{"compound": "trigonal Nb4V2Mo3", "space_group": "P-3m1", "system": "+1% biaxial strain in the (0001) plane", "method": "DFT (r2SCAN)", "electronic DOS in a window of about ±0.2 eV centered on the Fermi energy [states/eV per atom]": 1.007, "⟨σ∥⟩ (tension positive) [GPa]": 2.304}
{"compound": "tetragonal Zr5In2Pb", "space_group": "I4/mmm", "method": "vdW-DF-cx", "electronic DOS in a window of about ±0.2 eV centered on the Fermi energy [states/eV per atom]": 0.899}
{"compound": "orthorhombic CaOsN3", "space_group": "Cmcm", "method": "hybrid DFT (HSE06)", "electronic DOS in a window of about ±0.2 eV centered on the Fermi energy [states/eV per atom]": 0.298}
{"compound": "MnZn", "space_group": "P4/mmm", "system": "on the lattice of MnAl", "method": "r²SCAN-L", "electronic DOS in a window of about ±0.2 eV centered on the Fermi energy [states/eV per atom]": 0.656, "mean magnitude of the group velocity on the Fermi surface [10⁵ m/s]": 3.839, "degree of spin polarisation around EF [%]": -50.01, "maximum local spin moment [Bohr magnetons]": 3.160, "lab value": "unstrained Mn0.50Zn0.50 (alloy, β1, CsCl type, Pm-3m): ordered moment 3.4 μB (for Mn, canted, total Mn moment, neutron diffraction)"}
{"compound": "tetragonal GdSc2ZnN", "space_group": "P4/mmm", "method": "hybrid DFT (HSE06)", "electronic DOS in a window of about ±0.2 eV centered on the Fermi energy [states/eV per atom]": 0.458, "degree of spin polarisation around EF [%]": -33.20, "isotropic shear modulus μ (Hill approximation) [GPa]": 65.52, "polycrystalline Young's modulus (Hill) [GPa]": 160.8, "C11 [GPa]": 167.9, "C12 [GPa]": 90.44}
{"compound": "YGa", "space_group": "Cmcm", "system": "+2% uniaxial strain along [100], other dimensions held", "method": "DFT (PBEsol)", "electronic DOS in a window of about ±0.2 eV centered on the Fermi energy [states/eV per atom]": 0.834, "mean magnitude of the group velocity on the Fermi surface [10⁵ m/s]": 3.013, "energy relative to the unstrained structure [meV/atom]": 3.137, "uniaxial stress (+ tensile, − compressive) [GPa]": 2.178}
{"compound": "CoNiCu3Al5", "space_group": "P4mm", "method": "DFT (r2SCAN)", "electronic DOS in a window of about ±0.2 eV centered on the Fermi energy [states/eV per atom]": 0.186, "degree of spin polarisation around EF [%]": 11.89, "isotropic shear modulus μ (Hill approximation) [GPa]": 76.79, "polycrystalline Young's modulus (Hill) [GPa]": 197.2, "C11 [GPa]": 212.3, "C12 [GPa]": 122.0}
{"compound": "1T-Nb2CS2", "space_group": "P-3m1", "system": "+2.25% shear strain between [1-100] and [0001]", "method": "rev-vdW-DF2", "electronic DOS in a window of about ±0.2 eV centered on the Fermi energy [states/eV per atom]": 0.289, "energy relative to the unstrained structure [meV/atom]": 0.545, "shear stress [GPa]": 0.489}
{"compound": "MoSiC2", "space_group": "P-4m2", "system": "at 7.5 GPa", "method": "DFT (LDA)", "electronic DOS in a window of about ±0.2 eV centered on the Fermi energy [states/eV per atom]": 0.671, "mean magnitude of the group velocity on the Fermi surface [10⁵ m/s]": 3.936}
{"compound": "orthorhombic YZnGa", "space_group": "Imm2", "method": "DFT (r2SCAN)", "electronic DOS in a window of about ±0.2 eV centered on the Fermi energy [states/eV per atom]": 0.534}
{"compound": "rhombohedral Ti3VCrN5", "space_group": "R3m", "method": "HSEsol", "electronic DOS in a window of about ±0.2 eV centered on the Fermi energy [states/eV per atom]": 0.214, "degree of spin polarisation around EF [%]": -35.04, "maximum local spin moment [Bohr magnetons]": 2.474}
{"compound": "orthorhombic Nb2Ru5Al", "space_group": "Pmmm", "system": "on the lattice of Nb2Ru5Co", "method": "DFT (LDA)", "electronic DOS in a window of about ±0.2 eV centered on the Fermi energy [states/eV per atom]": 0.937}
{"compound": "Y4Au3Sb", "space_group": "I4/mmm", "system": "on the lattice of Ca4Au3Sb", "method": "DFT (r2SCAN)", "electronic DOS in a window of about ±0.2 eV centered on the Fermi energy [states/eV per atom]": 0.655}
{"compound": "tetragonal La2RhPt3Sn4", "space_group": "P-4m2", "system": "at 2 GPa", "method": "DFT (PBEsol)", "electronic DOS in a window of about ±0.2 eV centered on the Fermi energy [states/eV per atom]": 0.639}
{"compound": "monoclinic Sr3RuO6", "space_group": "C2/m", "method": "GAM", "electronic DOS in a window of about ±0.2 eV centered on the Fermi energy [states/eV per atom]": 0.485, "degree of spin polarisation around EF [%]": 99.98, "maximum local spin moment [Bohr magnetons]": 1.426}
{"compound": "rhombohedral nickel monoxide", "space_group": "R3m", "method": "MVS", "electronic DOS in a window of about ±0.2 eV centered on the Fermi energy [states/eV per atom]": 0.654, "degree of spin polarisation around EF [%]": -98.48, "maximum local spin moment [Bohr magnetons]": 1.602, "lab value": "NiO (rock salt, Fm-3m): ordered moment 2 μB (for Ni)"}
{"compound": "hexagonal FeGe", "space_group": "P6/mmm", "system": "+2.4% uniaxial strain along [11-20]", "method": "DFT (r2SCAN)", "electronic DOS in a window of about ±0.2 eV centered on the Fermi energy [states/eV per atom]": 0.519, "degree of spin polarisation around EF [%]": 0.90, "maximum local spin moment [Bohr magnetons]": 2.414, "lab value": "unstrained FeGe (hexagonal, P6/mmm): ordered moment 1.67 μB (for Fe, 4.2 K)"}
{"compound": "tetragonal HfRu2Cu", "space_group": "P4/mmm", "system": "at 4 GPa", "method": "DFT (LDA)", "electronic DOS in a window of about ±0.2 eV centered on the Fermi energy [states/eV per atom]": 1.083, "mean magnitude of the group velocity on the Fermi surface [10⁵ m/s]": 3.480}
{"compound": "monoclinic Cr6CSe2", "space_group": "C2/m", "method": "DFT (PBEsol)", "electronic DOS in a window of about ±0.2 eV centered on the Fermi energy [states/eV per atom]": 0.966}
{"compound": "Nb2PtLi3", "space_group": "Pmm2", "system": "on the lattice of Nb2PtPd3", "method": "hybrid DFT (HSE06)", "electronic DOS in a window of about ±0.2 eV centered on the Fermi energy [states/eV per atom]": 0.357}
{"compound": "GeSi7C2", "space_group": "R3m", "method": "DFT (r2SCAN)", "electronic DOS in a window of about ±0.2 eV centered on the Fermi energy [states/eV per atom]": 0.069}
{"compound": "rhombohedral Zr3O", "space_group": "R-3c", "method": "vdW-DF2", "electronic DOS in a window of about ±0.2 eV centered on the Fermi energy [states/eV per atom]": 0.482}
{"compound": "monoclinic BaIn4Sb2", "space_group": "C2/m", "system": "+1.5% shear strain between [001] and [010]", "method": "DFT (LDA)", "electronic DOS in a window of about ±0.2 eV centered on the Fermi energy [states/eV per atom]": 0.300}
{"compound": "hexagonal V3Al", "space_group": "P6_3/mmc", "method": "HISS", "remark": "doubtful: the average over energy may be far from the value at the Fermi level itself, and can even change the other way", "electronic DOS in a window of about ±0.2 eV centered on the Fermi energy [states/eV per atom]": 0.514}
{"compound": "tetragonal FeRh2Al", "space_group": "P4/mmm", "method": "r²SCAN+rVV10", "electronic DOS in a window of about ±0.2 eV centered on the Fermi energy [states/eV per atom]": 0.459, "mean magnitude of the group velocity on the Fermi surface [10⁵ m/s]": 3.746, "degree of spin polarisation around EF [%]": -53.63, "maximum local spin moment [Bohr magnetons]": 3.389}
{"compound": "rhombohedral PtFe", "space_group": "R-3m", "method": "DFT (r2SCAN)", "electronic DOS in a window of about ±0.2 eV centered on the Fermi energy [states/eV per atom]": 0.793, "mean magnitude of the group velocity on the Fermi surface [10⁵ m/s]": 4.513, "degree of spin polarisation around EF [%]": -60.55, "isotropic shear modulus μ (Hill approximation) [GPa]": 84.06, "polycrystalline Young's modulus (Hill) [GPa]": 223.4, "C11 [GPa]": 354.5, "lab value": "PtFe (P4/mmm): shear modulus 90.5 GPa (293 K, electromagnetic acoustic resonance), Young's modulus 237.2 GPa (293 K, electromagnetic acoustic resonance)"}
{"compound": "Zn3BN3", "space_group": "P4/mmm", "method": "OFR2", "electronic DOS in a window of about ±0.2 eV centered on the Fermi energy [states/eV per atom]": 0.065}
{"compound": "gamma-CuTi-type TiAg", "system": "-1.6% uniaxial strain along [110]", "method": "DFT (r2SCAN)", "remark": "doubtful", "electronic DOS in a window of about ±0.2 eV centered on the Fermi energy [states/eV per atom]": 0.422, "mean magnitude of the group velocity on the Fermi surface [10⁵ m/s]": 3.915}
{"compound": "trigonal La2Cu6Al", "space_group": "P-3m1", "method": "SCAN", "electronic DOS in a window of about ±0.2 eV centered on the Fermi energy [states/eV per atom]": 0.521}
{"compound": "hexagonal Mg3La3Pt2Pd", "space_group": "P-62m", "system": "+0.5% biaxial strain in the (0001) plane", "method": "SCAN", "electronic DOS in a window of about ±0.2 eV centered on the Fermi energy [states/eV per atom]": 0.734}
{"compound": "TaPt2S3Se3", "space_group": "Cm", "system": "+3.6% biaxial strain in the (100) plane", "method": "vdW-DF-cx", "electronic DOS in a window of about ±0.2 eV centered on the Fermi energy [states/eV per atom]": 0.523}
{"compound": "trigonal PtAg2CuIn2", "space_group": "P3m1", "method": "DFT (r2SCAN)", "electronic DOS in a window of about ±0.2 eV centered on the Fermi energy [states/eV per atom]": 0.242}